AlInPAs (R3m), neutral interstitial oxygen, 28-atom supercell, elemental reference states; revTPSS (remark: doubtful: it includes the strain energy of another functional's geometry); formation energy: -2.6 eV
Mg17La2 (P63/mmc), In substituting for Mg (12-fold site), 1 in 34; PBE+D3(BJ) (remark: doubtful: it includes the strain energy of another functional's geometry); substitution energy: -0.5 eV
Ni2GeSi (P21/m), (010) surface, 5.1 Å film; MACE-MPA-0 (machine-learned potential); surface energy: 1.6 J/m2
tetragonal Mn2As (P4/nmm), (001) surface, 19.0 Å film; GGA-PBEsol (remark: doubtful: it includes the strain energy of another functional's geometry); surface energy: 1.4 J/m2
Au₂Ti (001) surface (I4/mmm), d_slab = 16.9 Å; WC; density of states within about 0.2 eV of the Fermi level: 0.918 states/eV per atom; spin polarisation near the Fermi level: 17.68 %; largest spin moment on one atom: 0.322 μB
Hf2Sn2Se7S (Cm); vdW-DF-cx (remark: doubtful); mean electron effective mass: 0.47 m_e
Cd5HgS6 (Cm); Stillinger-Weber (force field); volume: 25 Å³/atom
ZnHg₃Mg₂Te₆ (Cm); SevenNet-l3i5 (machine-learned potential); shear modulus (Hill average): 12.26 GPa; Young's modulus (Hill average): 32.97 GPa; highest zone-centre vibration of the computed cell: 222.7 cm⁻¹; Poisson's ratio (Hill average): 0.344; longitudinal speed of sound in a polycrystal: 2.969 km/s; transverse speed of sound in a polycrystal: 1.447 km/s
1T-TaS2 (P-3m1), sheet, 3 layers; PBE+D3(BJ); cleavage energy: 0.6 J/m2
B20 cobalt monogermanide (P2₁3); GGA-PBE; lattice constant a: 4.639 Å; density: 8.755 g/cm³; mean distance to the nearest neighbour: 2.382 Å; shortest distance between two atoms: 2.382 Å; vs experiment: a = 4.639 Å (cubic B20 (FeSi type), 300 K, powder x-ray diffraction); CoGe (Ni3Sn4 type, C2/m): density = 8.24 g/cm³ (pycnometric)
InAlSc₄N₆ (010) surface (Cmmm), d_slab = 20.2 Å; RPBE (remark: doubtful: it includes the strain energy of another functional's geometry); surface energy: 0.7 J/m2
WHfC (P3m1); GGA-PBEsol; density of states within about 0.4 eV of the Fermi level: 0.451 states/eV per atom
AlCrMo (110) surface (I4mm), d_slab = 8.7 Å; MACE-MPA-0 (machine-learned potential); surface energy: 2.1 J/m2
GaAlPAs (010) surface (Pmc2₁), d_slab = 13.6 Å; PBEsol+D3; electron affinity: 4.2 eV
NiTiSi₂ (Pmmn); RPBE; density of states within about 0.2 eV of the Fermi level: 0.373 states/eV per atom
ordered GaTe₀.₁₂₅Se₀.₈₇₅ (P3m1), neutral gallium-site vacancy (site 2 of 8), 48-atom supercell, elemental reference states; MACE-MPA-0 (machine-learned potential) (remark: doubtful: it includes the strain energy of another functional's geometry); formation energy: 2.1 eV